Calculated properties

- FeB-type manganese monoboride, pressure: 4.5 GPa: PBEsol length of lattice vector a 5.332 angstrom, b-axis length 2.949 angstrom, unit-cell parameter c 4.052 angstrom, ρ 6.855 g/cm³, mean nearest-neighbor separation 1.961 angstrom, minimum first-shell distance around B 1.792 angstrom [observed: MnB (Pnma): a = 5.539, b = 2.962, c = 4.127 Å (single crystal, 295 K, single-crystal X-ray diffraction, on the paper's own axes); MnB (orthorhombic, Pnma) at ambient pressure: density 6.45 g/cm³ (298 K)]
- tetragonal calcium tungstate (CaWO₄) in I4₁/a, (001) in-plane biaxial strain of -3%: PBE length of lattice vector a 5.137 angstrom, unit-cell parameter c 11.78 angstrom, ρ 6.150 g/cm³, mean nearest-neighbor separation 1.895 angstrom, minimum first-shell distance around O 1.794 angstrom, longest O–X distance (X = first-shell neighbor) 1.794 angstrom [observed: unstrained CaWO4 (I41/a): a = 5.243, c = 11.374 Å (diffraction); unstrained CaWO4 (scheelite, I41/a): density 6.1 g/cm³ (specific gravity)]
- orthorhombic Ge₅Si in Imm2, (001) in-plane biaxial strain of -0.75%: r2SCAN length of lattice vector a 3.953 angstrom, b-axis length 11.85 angstrom, unit-cell parameter c 5.656 angstrom, ρ 4.902 g/cm³, mean nearest-neighbor separation 2.412 angstrom, minimum first-shell distance around Si 2.394 angstrom
- AgCuCoSn in Pmm2: PBEsol length of lattice vector a 3.969 angstrom, b-axis length 4.007 angstrom, unit-cell parameter c 7.357 angstrom, ρ 9.908 g/cm³, mean nearest-neighbor separation 2.618 angstrom, minimum first-shell distance around Ag 2.721 angstrom